Calculated properties

compound  symmetry  system  theory  remark  calculated band gap [eV]  measured
cubic La2CdS4  Fd-3m  on the lattice of Lu2CdS4  HSE06  -  1.83  unstrained La2CdS4 (alloy, I-43d): band gap 2.6 eV (300 K, optical)
rutile HfO2  P42/mnm  +1.6% biaxial strain in the (001) plane, other dimensions held  HSE06@PBE  -  5.72  unstrained HfO2 (phase not stated): band gap 5.9 eV
rock-salt RbF  Fm-3m  -  GW (G0W0@PBEsol)  -  9.05  band gap 10.4 eV
trigonal ordered In0.5Al0.5Sb  P3m1  +5.4% shear strain between [11-20] and [0001]  GW (G0W0@LDA)  -  0.70  -
trigonal YLuO3  P3m1  P3m1 order with 33% unlike pairs  vdW-DF-cx  -  3.99  -
Al6Se5S  -  sheet  HSEsol  -  2.74  -
HfS2  P63mc  -  LAK  -  1.52  HfS2 (C6): band gap 1.96 eV (indirect)
orthorhombic Sr2YTaF12  C222  -  SCAN  -  5.10  -
Al3Ga2N3As2  Cm  -  PBEsol  -  0.00  -
CoNbS4  -  2D slab, +1% uniaxial strain along a shortest lattice vector  HSE06  doubtful: the step to a band edge, which was taken from another method's bands, may not hold here  1.15  -
monoclinic ordered Sn0.25Ge0.25Si0.5O2  P2/m  -1.2% biaxial strain in the (001) plane  HSE06@PBE  -  4.21  -
In2GaAlN4  P3m1  -  GW (G0W0@PBE)  -  1.11  -